Q: What does r2SCAN+SOC give for Cs4TlI5 (space group #79)?
A: The formation enthalpy is -1.7 eV per atom.

Task: estimate the DFT (PBEsol) result for Ag2ZnGeTe2Se2 (space group #1).
Answer: cell volume per atom 27 Å³/atom

Task: estimate the hybrid DFT (HSE06) result for La2NiRhGe6 (space group #38).
Answer: compression modulus 104 GPa

Task: estimate the DFT (LDA) result for AlPSnS (space group #156) (remark: without LO-TO splitting).
Answer: maximum zone-center phonon frequency (no LO-TO splitting) 383 1/cm

Task: estimate the r2SCAN+rVV10 result for ScAgCuIn (space group F-43m).
Answer: cell volume per atom 17 Å³/atom

Q: What does DFT (r2SCAN) give for magnesium boron nitride (Mg3BN3) (space group #194) (-0.75% biaxial strain in the (0001) plane)?
A: The ΔE vs. the undeformed cell is 1.003 meV/atom and the mean biaxial stress (tension positive) is -1.757 GPa.

Q: What does r2SCAN+D3(BJ) give for In2Se5S (space group P1) (+1% uniaxial strain along [001])?
A: The calculated E_gap is 0.9 eV.

Task: estimate the DFT (LDA) result for WRh3 (space group #194).
Answer: formation enthalpy -0.3 eV per atom

Task: estimate the PET-MAD-S 1.6 (machine-learned potential) result for K2CaH3F (space group #71) (-1% biaxial strain in the (001) plane).
Answer: lowest q = 0 optical phonon frequency ν_opt (minus sign if imaginary) 60.28 1/cm

Q: What does DFT (PBEsol) give for VInF3 (space group #221)?
A: The compression modulus is 82 GPa.

Q: What does r2SCAN0 give for Be2SSe (space group P-4m2) (+0.8% uniaxial strain along [110])?
A: The calculated smallest valence-to-conduction band gap at the same k-point is 4.580 eV.

Task: estimate the DFT (LDA) result for PbSi5 (space group #12) (+2.4% biaxial strain in the (001) plane, other dimensions held).
Answer: ΔE vs. the undeformed cell 14.36 meV/atom and mean biaxial stress (tension positive) 4.066 GPa

Q: What does GW (G0W0 from r2SCAN) give for ScZn3InO6 (space group R3m) (at 8 GPa)?
A: The calculated E_gap is 3.3 eV.

Q: What does DFT (r2SCAN) give for Al2C3 (space group #12)?
A: The cell volume per atom is 9 Å³/atom.

Task: estimate the rVV10 result for GaSbSeTe2 (space group #12).
Answer: lowest q = 0 optical phonon frequency ν_opt (minus sign if imaginary) 21.07 1/cm

Q: What does SevenNet-l3i5 (machine-learned potential) give for MgPt2In (space group #139) (+3% biaxial strain in the (001) plane)?
A: The ΔE vs. the undeformed cell is 10.67 meV/atom and the mean biaxial stress (tension positive) is 2.967 GPa.

Task: estimate the hybrid DFT (HSE06) result for Zr2TaSn (space group #63).
Answer: formation enthalpy -0.3 eV per atom

Task: estimate the N12 result for PtIn2 (space group I4/mcm).
Answer: formation enthalpy -0.4 eV per atom

Task: estimate the PET-OMat-S (machine-learned potential) result for CaIrRuGe2 (space group #119).
Answer: lowest q = 0 optical phonon frequency ν_opt (minus sign if imaginary) 116.3 1/cm

Task: estimate the DFT (PBEsol) result for GaAlSb2 (space group Pmm2).
Answer: lowest q = 0 optical phonon frequency ν_opt (minus sign if imaginary) 43.86 1/cm

Task: estimate the PET-OMAD-S (machine-learned potential) result for TaN (space group Pm-3m).
Answer: frequency of the highest optical mode at Γ in the computed cell 726.4 1/cm

Task: estimate the WC result for MgLi2SnTe4 (space group #82) (at 2 GPa) (remark: without LO-TO splitting).
Answer: maximum zone-center phonon frequency (no LO-TO splitting) 387 1/cm

Q: What does SevenNet-0 (machine-learned potential) give for RbCsAuBi (space group Ama2)?
A: The polycrystalline shear modulus in the Voigt-Reuss-Hill approximation is 5.42 GPa, the aggregate Young's modulus Y (VRH) is 14.31 GPa, the Poisson's ratio (Voigt–Reuss–Hill average) is 0.320, the longitudinal sound speed in the polycrystalline material is 1.853 km s⁻¹, the transverse acoustic velocity vT in polycrystalline form is 0.954 km s⁻¹ and the ΘD (elastic) is 90.41 K.

Task: estimate the DFT (r2SCAN) result for wolframite InTaO4 (space group P2/c) (-1% uniaxial strain along [010]) (remark: without LO-TO splitting).
Answer: maximum zone-center phonon frequency (no LO-TO splitting) 824 1/cm
Measurements on unstrained InTaO4 (P2/c) find a highest zone-centre phonon of 829 cm⁻¹ (powder, Raman scattering).

Q: What does HISS give for Zn2C (space group #194) (on the lattice of Al2C)?
A: The calculated E_gap is 0.0 eV.

Task: estimate the DFT (r2SCAN) result for In2GaBi3 (space group #119).
Answer: calculated E_gap 0.0 eV

Task: estimate the DFT (PBEsol) result for ordered In0.4Al0.6As0.6P0.4 (space group #44) (at 4 GPa) (remark: doubtful).
Answer: average high-frequency dielectric constant 9.991 and directionally averaged long-wavelength refractive index 3.161

Task: estimate the r2SCAN+D3(BJ) result for ordered AlPSe0.5S2.5 (space group #8).
Answer: cell volume per atom 23 Å³/atom

Task: estimate the DFT (r2SCAN) result for WMnNiAl (space group #216) (+1.5% shear strain between [001] and [110]).
Answer: lowest q = 0 optical phonon frequency ν_opt (minus sign if imaginary) 179.2 1/cm

Task: estimate the optB86b-vdW result for palladium silicide (Pd2Si) (space group #129).
Answer: D(E) averaged from about 0.2 eV below to about 0.2 eV above EF 0.145 states/eV per atom and relative total energy (P-62m phase taken as zero) 69.19 meV/atom

Task: estimate the optB88-vdW result for PtTe (space group #194).
Answer: cell volume per atom 23 Å³/atom
In the lab, it shows a volume of 19.93 Å³/atom (diffraction).

Task: estimate the DFT (PBEsol) result for cobalt monosilicide (CoSi) (space group #62) (+1% uniaxial strain along [010]).
Answer: D(E) averaged from about 0.2 eV below to about 0.2 eV above EF 0.591 states/eV per atom, ΔE vs. the undeformed cell 0.270 meV/atom and σ (uniaxial, tension positive) 0.930 GPa